DFT results

Ga3PN2 in Cmc21, on the lattice of Ga3AsN2; DFT-r2SCAN (remark: without LO-TO splitting); ω_max(Γ): 587 cm^-1
ZnPtAl5 in P4/mmm, on the lattice of MgPtAl5; DFT-PBEsol; D(E) averaged from about 0.2 eV below to about 0.2 eV above EF: 0.381 states/eV per atom
aluminium monoxycarbide (Al2CO) in I-42d, No. 122; DFT-PBEsol (remark: without LO-TO splitting); ω_max(Γ): 802 cm^-1
Pb2TlRbCl6 in R3, No. 146; PET-MAD-S 1.6 (machine-learned potential); mean atomic volume: 34.3 A^3/atom
γ-H2CdO2, +2% isotropic strain within the (001) plane; DFT-PBEsol; strain-induced change in total energy: 1.669 meV/atom; ⟨σ∥⟩ (tension positive): 1.324 GPa
VYOSe2 in C2/m, No. 12, at 2.5 GPa; DFT-PBEsol (remark: without LO-TO splitting); ω_max(Γ): 481 cm^-1
Be2Zn2Te3S in Cm; HLE17; electron effective mass m*: 0.28 m0
orthorhombic yttrium indate, at 3 GPa; DFT-r2SCAN; mean atomic volume: 12.7 A^3/atom; vs experiment: YInO3 (P63cm) at ambient pressure: volume 13.86 Å³/atom (diffraction)
WAlInO6 in P-31c, No. 163; r²SCAN+D3(BJ)-ATM; electron effective mass m*: 1.05 m0
PbHgO3 in R3c, No. 161; DFT-r2SCAN; crystal density: 10.75 g/cc; mean nearest-neighbor separation: 2.179 Å; lattice parameter along the a axis: 5.791 Å; length of lattice vector c: 14.54 Å; mean Hg–neighbor distance (6 nearest neighbors): 2.562 Å
ordered Cs0.5Rb0.5MgSb in P4mm, No. 99; r²SCAN+D3(BJ); mean atomic volume: 34.6 A^3/atom
Ag2CdSnS4 in I-42m; DFT (LDA); ΔEf: -0.40 eV/atom; vs experiment: Ag2CdSnS4 (phase not stated): formation enthalpy -383.3 kJ/mol, or -0.4966 eV/atom (298 K)